We ran SCAN+rVV10 on monoclinic SnReS₄ [Cm] and found that its theoretical bandgap is 0.00 eV.
When hexagonal ZrCuSn [P6₃mc] ((0001) in-plane biaxial strain of +1%) is calculated with HSE06 hybrid DFT, the theoretical bandgap is 0.00 eV.
When rhombohedral MgZnSe₂ [R3m] is calculated with mBJ, the theoretical bandgap is 3.06 eV.
When trigonal InGa₅Bi₆ [P3m1] (pressurized to 4 GPa) is calculated with r2SCAN+rVV10, the theoretical bandgap is 0.00 eV.
When cubic RhAsSe [P2₁3] is calculated with HSE06 hybrid DFT, the theoretical bandgap is 1.56 eV.
We ran HSE06 hybrid DFT on In3GaP3As [Pm] (at 4 GPa) and found that its theoretical bandgap is 1.51 eV.
We ran r2SCAN-L on orthorhombic CSe₂ [C222₁] and found that its theoretical bandgap is 0.92 eV.
When titanite-type CaGe₂O₅ [C2/c] (-1% uniaxial deformation along [010]) is calculated with DFT-LDA, the theoretical bandgap is 3.12 eV.
When cubic ScCu₄In [F4̄3m] is calculated with r2SCAN+rVV10, the theoretical bandgap is 0.00 eV.
When SrPt2ZnCd [I-4m2] (on the lattice of SrPt2ZnIn) is calculated with HSE06 hybrid DFT, the theoretical bandgap is 0.00 eV.
When cubic MgRuCoSi [F4̄3m] (cell parameters taken from MgRuRhSi) is calculated with AM05, the theoretical bandgap is 0.00 eV.
When NiAu2Zn [Pmmm] is calculated with PBEsol+DMFT, the theoretical bandgap is 0.00 eV.
When tetragonal Mn₃NiN [P4̄m2] is calculated with DFT (PBEsol), the theoretical bandgap is 0.00 eV.
We ran HSE06 hybrid DFT on orthorhombic Ga₃P₂Sb [Imm2] and found that its theoretical bandgap is 1.40 eV. When Ga3P2Sb (alloy, F-43m) is measured, the band gap is 1.7 eV (film, spectroscopic ellipsometry).
When Sc6As3TeSe2 [C2/m] is calculated with r2SCAN+D3(BJ)-ATM+SOC, the theoretical bandgap is 0.00 eV.
When Sc2GaAlN4 [P2/m] (-1% uniaxial strain along [100]) is calculated with GW (G0W0 from r2SCAN), the theoretical bandgap is 2.30 eV.